Formula & Space group & Case & lab value & Method & Remark & Volume [Å³ per atom] \\
\hline
niobium trisulphide & Cmcm & - & - & HSE06+D3(BJ) & - & 17.5 \\
Hg2 Mg1 Se6 Zn3 & Pmm2 & - & - & HSE & - & 25.7 \\
C1 Ti6 & P3̄1m & - & - & MS0 & - & 15.9 \\
Co1 Ni2 Pt1 & P4/mmm & - & - & rSCAN & - & 12.0 \\
C13H16Ru & P-1 & at 2 GPa & C13H16Ru (P-1) at ambient pressure: volume 8.54 Å³/atom (100 K, diffraction) & r2SCAN+D3(BJ) & - & 7.5 \\
Al4 Se2 Si1 Sn1 & I4̄ & - & - & mBEEF & - & 25.0 \\
Co2 Mn1 Pd1 Ru2 & P4mm & - & - & rVV10 & not the ground state & 13.1 \\
C₁₂H₁₂S₄ & P2₁/c & - & volume 10.66 Å³/atom (296 K, diffraction) & HSE06+D3(BJ) & - & 10.1 \\
Cr1 Mo2 N4 Nb1 & P3m1 & P3m1 ordering, 4% unlike pairs & - & r²SCAN & - & 9.7 \\
Co1 Mo1 Ru6 & Cmm2 & -0.8% strain applied along the [010] axis & - & MACE-MPA-0 (machine-learned potential) & - & 13.7 \\
pilsenite (Bi4Te3) & R-3m & - & volume 34.22 Å³/atom (diffraction) & HSE12s & - & 35.2 \\
hexagonal tantalum disilicide & - & - & volume 14.47 Å³/atom (diffraction) & r²SCAN & - & 14.4 \\
chrysene (C₁₈H₁₂) & - & at a pressure of 1 GPa & C18H12 (C2/c) at ambient pressure: volume 9.49 Å³/atom (125 K, diffraction) & HSE06+D3 & - & 8.9 \\
Hg3 S1 Te2 & P1 & - & - & MACE-MPA-0 (machine-learned potential) & - & 31.7 \\
B2 Co3 Ti1 & P6/mmm & - & - & PET-OMat-S (machine-learned potential) & - & 9.8 \\
Hf1 In1 Ru1 Sc1 & P4mm & - & - & r2SCANh & - & 19.0 \\
Au1 Bi1 Sn1 & Cm & - & - & PET-OMat-S (machine-learned potential) & doubtful & 27.9 \\
Y2Ni2O7 & Fd-3m & - & - & GGA-PBEsol & - & 10.6 \\
In2 Ir2 Ni1 Si1 Ti3 & Amm2 & Pm ordering, 30% unlike pairs & - & GGA-PBEsol & - & 15.3 \\
ScAgCd2 & Fm-3m & - & - & GGA-PBEsol & - & 19.1 \\
MgSnBi2 & I-42d & - & - & PET-OMAD-S (machine-learned potential) & - & 37.3 \\
tetragonal calcium titanium trioxide & I4/mcm & -1.5% strain applied along the [001] axis & unstrained CaTiO3 (I4/mcm): volume 11.76 Å³/atom (298 K, diffraction) & r²SCAN & - & 11.2 \\
Ag2 Cd1 S2 Se2 Si1 & C2 & ε_biax = -1.6% in the (001) plane & - & GGA-PBEsol & - & 22.8 \\
Cd2 O8 Sn1 Ti2 & C2/m & - & - & HSE & - & 12.6 \\
Mn1 O8 Rh2 W1 & Cmmm & ε_biax = -2.4% in the (100) plane & - & PET-OMat-S (machine-learned potential) & - & 10.8 \\
Ge1 S2 Se2 W1 & P3̄m1 & - & - & LDA & - & 18.8 \\
C₆H₄F₄Br₂N₂ & P1̄ & - & - & r2SCAN+D3(BJ) & - & 13.3 \\
Ba1 In6 Zn1 & P4/mmm & - & - & HISS+SOC & - & 27.4 \\
15R-ZnS & R3m & +4.5% biaxial strain in the (0001) plane & unstrained ZnS (15-layer polytype, R3m): volume 19.85 Å³/atom (diffraction) & r²SCAN & - & 20.8 \\
Fe3Al & Fm-3m & -2% biaxial strain in the (111) plane & - & PET-OMat-S (machine-learned potential) & - & 11.3 \\
alpha-ZrSi & Pnma & - & volume 17.41 Å³/atom (diffraction) & HSE & - & 17.5 \\
Ag2 Be1 Se4 Sn1 & I4̄2m & ε_biax = +1% in the (001) plane & - & GGA-PBEsol & - & 24.0 \\